Calculated properties

We ran r2SCAN on SnGe in Pmna (-1% [010] uniaxial strain) and found that its lattice constant a is 4.319 Å, its lattice constant b is 8.631 Å, its lattice constant c is 6.124 Å, its ρ_calc is 5.566 g/cm3, its average nearest-neighbour interatomic distance is 2.562 Å and its shortest Sn–X distance (X in the first shell) is 2.645 Å.

When In2GeS in I-42d is calculated with HSE06, the enthalpy of formation is -0.29 eV atom⁻¹.

We ran HSE06 on NiNb2O6 in C2/m and found that its calculated band-gap energy is 4.21 eV. Experiment gives NiNb2O6 (columbite-type orthorhombic, Pbcn) a band gap of 2.2 eV.

When Y2O2S in P63/mmc is calculated with r2SCAN, the calculated band-gap energy is 3.28 eV. In the lab, Y2O2S (P-3m1) shows a band gap of 4.8 eV.